Calculated properties

Within r2SCAN+U, scaled to measurement, Y2CaS4 (Pnma, #62) is found to have a r2SCAN+U-derived photon energy of Mn(II) emission of 2.15 eV. ScY3 (P6_3/mmc, #194) was studied in r2SCAN, where its heat of formation equals 0.02 eV/atom. Within r2SCAN, ordered Mg0.4Zn0.6Se0.2S0.8 (Imm2, #44) is found to have an incompressibility of 68 GPa. Zr15Y16SiO56 (R-3m, #166) was studied in HSE06, where its calculated electronic band gap Eg with SOC included equals 4.24 eV. AgSbTe (Pnma, #62) was studied in r2SCAN, where its average volume per atom equals 33.3 Å3/atom. Within r2SCAN+rVV10, Y3GeN2 (P6_3/mmc, #194) is found to have a crystal density of 5.81 g/cm³, a formation energy with respect to competing phases of 107 meV per atom, a cohesive energy of the solid of 6.03 eV/atom and a N(EF) of 0.17 per eV per atom. Pt3Rh (I4/mmm, #139) was studied in r2SCAN, where its G equals 90 GPa and its E equals 242 GPa. In experiments on Pt3Rh (alloy, Fm-3m), the Young's modulus is 201.3 GPa (compiled from Darling). Within r2SCAN, a (10-14) slab of Sc2SbS (R-3m, #166) is found to have a work function Φ of 3.56 eV. Within r2SCAN, IrFe5Si2 (P-4m2, #115) is found to have an average volume per atom of 11.7 Å3/atom. bixbyite In2O3 was studied in r2SCAN, where its crystal density equals 7.04 g/cm³, its formation energy with respect to competing phases equals -519 meV per atom and its cohesive energy of the solid equals 4.51 eV/atom. In the lab, it shows a density of 7.18 g/cm³ (cubic, 298 K) and a cohesive energy of 4.4626 eV per atom (cubic, 0 K). Within r2SCAN+U, SrW4O12 (Im-3m) is found to have a crystal density of 7.41 g/cm³, a formation energy with respect to competing phases of 32 meV per atom and a N(EF) of 0.17 per eV per atom. Within HSE06+D3, SnHgAg2Te2Se2 (P1, #1) is found to have a calculated VBM–CBM gap of 0.62 eV. SnZr2O5 (Pmmn, #59) was studied in r2SCAN, where its heat of formation equals -2.95 eV/atom. Within r2SCAN, a (312) slab of Sn5Ni5Nb4 (I-4, #82) (spin polarization neglected) (remark: may be polar) is found to have a surface energy of 1.97 J/m2. α-W2ZrO8 was studied in r2SCAN, where its STH level depth equals 2.64 eV and its energy gain upon hole self-trapping equals 1.039 eV. CoCu3Al4 (P4/mmm) was studied in r2SCAN, where its net spin moment equals 0.00 μB per atom. Within r2SCAN+rVV10, LuGaB2O6 (R-3, #148) is found to have an average volume per atom of 9.8 Å3/atom. Within r2SCAN, GaTa4B (P4/mcc, #124) is found to have a heat of formation of -0.49 eV/atom. An interstitial Zn atom (Zn_i) in Cu3Sm3Sb4 (I-43d, #220) was studied in a hydrogen-like model (on r2SCAN's band mass) (remark: a hydrogen-like estimate; 4f levels left out), where its donor level below the CBM equals 0.00 eV and its depth ΔE of the deepest defect level from the closer of Ec and Ev equals 0.02 eV. An interstitial Zn atom (Zn_i) in Sc4C3 (I-43d, #220) was studied in r2SCAN (remark: may include the filling of a band), where its E_bind (single Zn interstitial) equals -5.02 eV and its single-Zn insertion potential equals -2.51 V. Within r2SCAN, B2 AgLi is found to have a G of 13 GPa and an E of 36 GPa. RhRu6Ta5 (Immm, #71) was studied in PBEsol, where its G equals 101 GPa and its E equals 271 GPa. AuEu3 (Pnma, #62) was studied in r2SCAN, where its elongation of the crystal's equilibrium form equals 1.1, its degree of flatness of the equilibrium particle shape equals 1.07, its weighted surface energy of the Wulff shape equals 0.63 J/m2, its energy of formation of a 5 nm nanocrystal equals -0.322 eV/atom and its Wulff shape sphericity Ψ equals 0.96. Within r2SCAN, ScTa2C3 (C2/m) is found to have an incompressibility of 279 GPa.